Simulation summary

Compound; Symmetry; Case; Theory; Calculated direct band gap [eV]; expt.
HfZrSi2O8; I-4m2, tetragonal; -; GGA-PBE; 5.027; -
LiGeTaO5; C2/c, monoclinic; +2.4% uniaxial deformation along [010], cell otherwise fixed; GGA-PBE; 3.718; -
TaSbO5; P2/m; -; MS2; 1.992; -
Cd4Hg2SeS5; P3m1; -; HSEsol; 1.072; -
Cu4NBr; P-43m, cubic; -; PBE0; 2.820; -
Zn2GaAl3O8; Cm, monoclinic; -; HSE06@PBE; 4.069; -
SnTeO4; Cmmm, orthorhombic; 15 GPa; GW (G₀W₀@PBE); 2.818; -
ordered Mg0.5Zn0.5O; Ima2, orthorhombic; +2.25% uniaxial deformation along [010], cell otherwise fixed; HSE06@PBE; 3.468; Mg0.5Zn0.5O (alloy, P63mc): band gap = 4.5 eV (film)